DFT results

1. Ir1 Ru1 Y1 Zr1 (No. 99): r2SCAN theoretical energy band gap 0.00 eV
2. Cu1 O7 Se2 V1 (No. 14): r²SCAN+rVV10 single-crystal elastic constant C11 48.0 GPa, single-crystal elastic constant C12 8.1 GPa, single-crystal elastic constant C13 15.7 GPa, single-crystal elastic constant C22 130 GPa, single-crystal elastic constant C23 49.8 GPa, single-crystal elastic constant C33 102 GPa
3. Co2 O7 Y2 (No. 148): r²SCAN+U shifted to the HSE06 gap n∞ 2.79, clamped-ion dielectric permittivity ε(∞) 7.76, RI at 589 nm 3.47, threshold energy for direct absorption of 1 per micrometer 2.01 eV, theoretical optical absorption onset relative to Eg 0.04 eV, threshold energy for direct absorption of 10 per micrometer 2.36 eV
4. Cs2KAlSb2 (Ibam): r²SCAN+rVV10 density of states effective mass for electrons 0.86 m_0, effective density of states in the conduction band at room temperature 2e+19 cm⁻³, energy separation to the next conduction band 0.17 eV, mh 1.2 m_0, hole density-of-states effective mass 1.8 m_0, effective valence band density of states (300 K) 6.1e+19 cm⁻³
5. As1 Ge1 Sc2 (No. 63): r2SCAN shear modulus 58.2 GPa, E-modulus 144 GPa, Poisson's ratio (μ) 0.24, density 4.95 g cm⁻³, bulk modulus 91.5 GPa, universal anisotropy index A^U 0.66
6. C13H12BrCl2NO5 (No. 2): r²SCAN+rVV10 shifted to the HSE06 gap index of refraction at 589 nm along a principal axis tilted 38° from a 1.62, refractive index n for 589 nm light polarised at 40° to the c axis 1.84, refractive index for 589 nm light polarised at an angle of 42° to the b-axis 1.99
7. NdCoAsO (P4/nmm): HSE06 (remark: 4f levels left out) theoretical energy band gap 0.00 eV; vs measured: band gap = 0 eV (metallic, no gap)
8. La3 S2 Te2 (No. 12): r²SCAN+rVV10 average La Bader charge 1.75 e, average Te Bader charge -1.30 e, average S Bader charge -1.33 e
9. Cu1 Ir1 Y2 (No. 11): r2SCAN ρλ figure of merit along the worst transport axis 24.6 ×10⁻¹⁶ Ω m²
10. Al2 Ni1 Yb1 (No. 63): r2SCAN 400–700 nm absorption cross section per volume of a sphere in water in the small-particle limit 17 μm²/μm³, 700–1350 nm absorption cross section per volume of a sphere in water in the small-particle limit 6.4 μm²/μm³
11. In1 Mn2 O5 (No. 63): r²SCAN+U plasma energy ħω_p 2.25 eV, RMS Fermi velocity 4.80 ×10⁵ m/s, ρλ 46.7 ×10⁻¹⁶ Ω m², plasma frequency along the direction where it is lowest 0.20 eV, ħω_p (max) 3.89 eV, ρ0λ along the best axis 15.6 ×10⁻¹⁶ Ω m²
12. Y2Pd12Si7 (P-3): r2SCAN ΔHf -0.83 eV/atom
13. SrHfZn4 (P6/mmm): r2SCAN mean imaginary dielectric constant ε₂ due to interband transitions at wavelengths of 800 to 2500 nm 19
14. Au1 La2 P3 Pt4 (No. 115): r2SCAN density 11.9 g cm⁻³
15. YScAg6 (C2/m): r2SCAN average Bader volume of Y 15.0 Å³, average Bader volume of Sc 11.5 Å³, average Bader volume of Ag 21.1 Å³
16. K4CdCl6 (R-3c): r²SCAN+rVV10 density of states effective mass for electrons 0.52 m_0, effective density of states in the conduction band at room temperature 9.4e+18 cm⁻³, energy separation to the next conduction band 0.71 eV, mh 5.2 m_0, hole density-of-states effective mass 8.9 m_0, effective valence band density of states (300 K) 6.7e+20 cm⁻³
17. Br1 Co2 La2 (No. 187): r2SCAN number of electrons in occupied 4p states per Br atom 5.4, DOS-weighted average of E − EF over occupied Br 4p states -5.89 eV
18. Rb3Ge2Br5Cl2 (I4/mmm): r²SCAN+SOC VB spin splitting 0.00 meV, spin-splitting coefficient αVB 0.00 eV Å, conduction-band spin splitting 0.00 meV, coefficient α of the linear-in-k spin splitting in the conduction band 0.00 eV Å
19. Bi2 Ni4 Sb2 Zr3 (No. 121): r2SCAN density of states effective mass for electrons 0.84 m_0, effective density of states in the conduction band at room temperature 1.9e+19 cm⁻³, energy separation to the next conduction band 0.02 eV, mh 0.62 m_0, hole density-of-states effective mass 1.8 m_0, effective valence band density of states (300 K) 6.2e+19 cm⁻³
20. SrPdSb (P63/mmc): r²SCAN+rVV10 theoretical energy band gap 0.00 eV
21. Al2 Eu3 Ge4 (No. 12), 151Eu Mössbauer spectroscopy: r2SCAN mean IS (vs. EuF3) -9.5 mm/s
22. Ba1 Sn5 Te6 (No. 12): r²SCAN+rVV10 ratio of bulk modulus to shear modulus 2.07, longitudinal acoustic velocity 3.32 km/s, transverse wave speed cT 1.80 km/s, average sound velocity 2.01 km/s, Debye temperature θD 185 K, theoretical minimum κL 0.37 W/m·K
23. Ba2 Ca1 Pt9 (No. 166): r2SCAN density of states at the Fermi level with spin-orbit coupling 0.62 per eV per atom
24. C4 La2 Ru1 (No. 72): r2SCAN reflectivity at 450 nm 38 %, reflectivity at 550 nm 43 %, reflectivity at 633 nm 41 %, reflectivity at 650 nm 41 %
25. IrICl2 (P-1): r²SCAN+rVV10 volume per atom 26.0 A^3/atom
26. Ca1 Cu2 F9 Tl3 (No. 5): r²SCAN+U number of electrons in occupied 6s states per Tl atom 1.9, mean energy of the filled thallium 6s states measured from the valence band edge -1.95 eV, number of electrons in occupied 6p states per Tl atom 0.5, mean energy of the filled thallium 6p states measured from the valence band edge -2.98 eV, number of electrons in occupied 3d states per Cu atom 9.1, mean energy of the filled copper 3d states measured from the valence band edge -3.01 eV
27. Na3 Pa1 Sn2 Te6 (No. 12), 119Sn Mössbauer spectroscopy: r²SCAN+rVV10 Sn isomer shift relative to CaSnO3 or SnO2 3.66 mm/s, Mössbauer quadrupole splitting of tin 0.10 mm/s, EFG Vzz (Sn) -1.24 ×10²¹ V/m², EFG asymmetry parameter η at the Sn site 0.17
28. Ni2Pt8Au (C2/m): r2SCAN plasma energy ħω_p 3.92 eV, RMS Fermi velocity 3.27 ×10⁵ m/s, ρλ 12.4 ×10⁻¹⁶ Ω m², plasma frequency along the direction where it is lowest 3.78 eV, ħω_p (max) 4.05 eV, ρ0λ along the best axis 10.9 ×10⁻¹⁶ Ω m²
29. Ga3 Ir4 La2 Mn1 (No. 115): r2SCAN net magnetization 0.00 μB/atom
30. In1 Nb3 (No. 63): r2SCAN real relative permittivity (n² − k²) at 633 nm -0.32, imaginary part of the dielectric function at 633 nm 25
31. Br4 Cs1 Fe1 Rb1 (No. 2): r²SCAN+U+rVV10 shifted to the HSE06 gap n∞ 1.73, clamped-ion dielectric permittivity ε(∞) 3.00, RI at 589 nm 1.76, birefringence in the long-wavelength limit 0.015, Δn(589 nm) 0.016, reciprocal dispersive power 30
32. FePt2 (I4/mmm): r2SCAN average Fe Bader charge 0.86 e, average Pt Bader charge -0.43 e